DFT results

Br|Ge1Si1|Cl at −3% strain with 3.3×10¹² electrons per cm² | VASP (PBE, rigid bands) | Stark shift of the band gap: 39 meV | VG: 0.413 V | capacitance equivalent thickness: 1.57 nm
cubic perovskite KMgF3, (110) facet | r2SCAN | surface energy σ: 0.87 J m-2
Cu2ZrSi (space group Fm-3m), (311) facet | PBE (remark: perhaps lowered by a distortion) | surface energy σ: 0.82 J m-2
CsLiIr4Si3 (space group P4/mmm), (001) facet | PBE | work function: 1.12 eV
PrPdCu4 (space group F-43m) | BEEF-vdW (remark: 4f moments left out) | net spin moment: 0.00 μB/atom
TiC/AlN (14 ML)/GaN at −1.9% strain with In in channel layer 2 | PBEsol (remark: planes in order from the GaN) | areal carrier density: 19.3 10¹²/cm² | ⟨ΦB⟩: 2.29 eV | smallest buckling amplitude among the nitride planes: 0.59 Å | electron gas depth: 3.61 Å | energy spacing of the quantised sub-bands: 1.02 eV
Cs2NaBiCl6 (space group Fm-3m) | r2SCAN+rVV10 | electron band mass: 0.66 m0
SrLa2S2F4 (space group I4/mmm) | r2SCAN, with faces that PET-OMat relaxed and DFT didn't | E_f of a 5 nm particle (ML-relaxed slabs, no DFT relaxation): -3.644 eV per atom
B2 CoBe, spin-restricted | PBE | atomic volume: 8.7 Å^3/atom; vs expt.: CoBe (Pm-3m): volume 8.85 Å³/atom (diffraction)
B2 ScPt (space group Pm-3m), (211) surface | PBE | surface energy σ: 1.28 J m-2
LiZnInO3 (space group Imm2) | r2SCAN | Eb (hydrogenic donor): 9.92 meV | donor Bohr radius: 34.3 Å | effective static dielectric constant seen by a point charge: 21.2
Cd(BF4)I (space group C2) | vdW-DF-cx | net spin moment: 0.00 μB/atom
Li3GaGeO5 (space group C2/m) | HSE06 | theoretical minimum direct band gap: 5.91 eV
SnO, doped with 10^19.1 cm⁻³ Na, grown at 620 °C with anion share 1 | HSE (33% exact exchange) defect energies in mass action (remark: in holes, at the solubility limit) | log₁₀ of the upper limit on doping in cm⁻³: 19.40
NaMg5O5F (space group P4/mmm) | r2SCAN | self-trapping energy EST of a hole: 0.77 eV | ε_STH − ε_VBM: 2.28 eV
CuZn4 (space group P3m1) | r2SCAN | formation energy per atom: -0.02 eV per atom
Ta2NbC3 (space group P6_3/mmc) | r2SCAN | formation energy per atom: -0.62 eV per atom
rhombohedral BS | r2SCAN+rVV10 | formation energy per atom: -0.49 eV per atom
Pt3In2 (space group P6_3/mmc), (0001) facet | PBE | surface energy σ: 0.89 J m-2
Ba2SmInTe5 (space group Cmc2_1) | r2SCAN+rVV10 | atomic volume: 36.8 Å^3/atom; vs expt.: volume 35.76 Å³/atom (153 K, diffraction)
MnNi4As2 (space group P-42_1m) | r2SCAN | net spin moment: 0.00 μB/atom
GaAsO4 (space group P21/c) | r2SCAN | ρ_calc: 6.08 g cm⁻³ | formation energy with respect to competing phases: 23 meV atom⁻¹ | cohesive energy of the solid: 4.47 eV per atom; vs expt.: GaAsO4 (hexagonal, P3121): density 4.2 g/cm³ (calculated from X-ray cell)
ZnSc2Ga2O7 (space group R3m) | r2SCAN | shear modulus: 76 GPa | modulus of elasticity in tension: 201 GPa
GeTe (space group Pnma) | r2SCAN+D4 | theoretical bandgap: 0.63 eV; vs expt.: GeTe (amorphous): optical gap 0.52 eV (298 K, photon energy where absorption coefficient is 100 cm-1)